compound, space group, method, formation energy [eV/atom], experiment
AuAsF8, P-1, r2SCAN+D4, -1.8, -
thallium scandium zirconium sulfide TlScZrS6, #15, r2SCAN+rVV10, -1.3, -
intermetallic CsPtTl, #62, DFT (PBE), -0.1, -
osmium bromide OsBr4, #65, r2SCAN meta-GGA, -0.2, -
intermetallic Ti3Cu, #221, DFT (PBE), 0.0, -
Na4CuF6, P-1, HSE06 hybrid DFT, -2.6, -
gold indium selenide AuInSe2, #122, r2SCAN meta-GGA, -0.4, -
SrCoAsF, P4/nmm, r2SCAN meta-GGA, -2.0, -
magnesium sulfide MgS, #221, r2SCAN meta-GGA, -0.8, MgS (Fm-3m): formation enthalpy = -347 kJ/mol (298 K)
vanadium cobalt boride VCoB2, #62, r2SCAN meta-GGA, -0.5, -
Gd8O5N4H2, #166, r2SCAN meta-GGA, -2.4, -
potassium chromium oxide KCrO2, #166, r2SCAN+rVV10, -2.2, -
Ag2FeCrO4, P2/m, r2SCAN meta-GGA, -1.4, -
FeCrF6, R-3, r2SCAN+rVV10, -2.9, -
intermetallic Ni3Sn4, #12, r2SCAN meta-GGA, -0.2, formation enthalpy = -168 kJ/mol
lanthanum magnesium antimonide La2MgSb4, #49, r2SCAN meta-GGA, -1.0, -
RuVO4, I41md, r2SCAN+U, -1.9, -
manganese nickel silicide Mn3Ni2Si, #227, r2SCAN meta-GGA, -0.4, -
tungsten osmium gallium antimonide W2Os4GaSb, #123, r2SCAN meta-GGA, 0.3, -
cesium silver gold chloride Cs2AgAuCl6, #4, r2SCAN+rVV10, -1.3, -
lutetium cobalt germanide LuCo2Ge2, #139, DFT (PBE), -0.6, -
lutetium bismuth oxide Lu2BiO2, #164, HSE06 hybrid DFT, -2.6, -
gallium osmium oxide GaOs2O6, #136, DFT (PBEsol), -1.3, -
AlLuTeO6, #149, HSE06 hybrid DFT, -2.4, -
MnH2F4, #70, r2SCAN+U+rVV10, -2.2, -
lead palladium fluoride PbPdF6, #148, HSE06 hybrid DFT, -1.7, -
FeMnSiO4, #46, r2SCAN+U, -2.3, -
cubic FeSrO3, -, r2SCANh, -2.3, -
CsAg3O4, P4/mmm, r2SCAN meta-GGA, -0.4, -
Pb3BrF5, #11, DFT (PBE), -2.1, -
potassium strontium tantalum oxide KSrTaO4, #1, HSE06 hybrid DFT, -2.8, -
molybdenum iridium platinum boride Mo2Ir2PtB5, #44, r2SCAN meta-GGA, -0.4, -